DFT results

In experiments on ScNbO4 (P2/c), the optical gap is 4.8 eV (from a fit with excitons, not a Tauc plot, at room temperature, by diffuse reflectance, on a powder). When ScNbO4 in I41md is calculated with G0W0 with the Bethe-Salpeter equation (from r²SCAN) (remark: estimated for the indirect exciton, with the direct one at 3.90 eV), the theoretical G0W0+BSE optical gap is 3.72 eV.
In experiments on MnTiO3 (R-3), the ordered moment is 4.529 μB (for Mn, 5 K, neutron powder diffraction). When pyrophanite (MnTiO3) is calculated with r²SCAN+U, the maximum magnetic moment on an individual atom is 4.16 μB, the spontaneous magnetization is 0.00 T and the FM stabilisation energy against the most favourable competing order is -29 meV per magnetic atom.
When TbV4Fe8 in I4/mmm is calculated with DFT (r2SCAN) (remark: 4f moments left out), the magnetization M is 0.85 μB per atom.
When V3As2Se3 in P-1 is calculated with r²SCAN+rVV10, the magnetization M is 0.00 μB per atom.
We ran r²SCAN+rVV10 on HfMo2O5 in C2/c and found that its volume per atom is 11.2 Å3/atom.
We ran G₀W₀@r²SCAN (with r²SCAN's spin-orbit coupling added) on ScSe2 in C2/m and found that its minimum vertical band gap from one-shot GW with spin-orbit coupling is 2.06 eV and its theoretical G₀W₀+SOC gap difference E_g(direct) − E_g(fundamental) is 0.73 eV.
We ran DFT (r2SCAN) on KBaFeRu3As4 in Pmm2 and found that its magnetization M is 0.00 μB per atom.
We ran vdW-DF-cx on NaCdBi in F-43m and found that its volume per atom is 29.7 Å3/atom.
We ran r²SCAN+U on YMnO2(BO3) in P3c1 and found that its theoretical bandgap is 0.42 eV.
When CdZn2TeSe2 in Cmc21 is calculated with r²SCAN+rVV10, the volume per atom is 26.0 Å3/atom.
We ran r²SCAN+rVV10 on K6Hg3PbSn2 in Cmcm and found that its volume per atom is 34.9 Å3/atom.
We ran r²SCAN+rVV10 on WSb2Se5 in P21/c and found that its magnetization M is 0.00 μB per atom.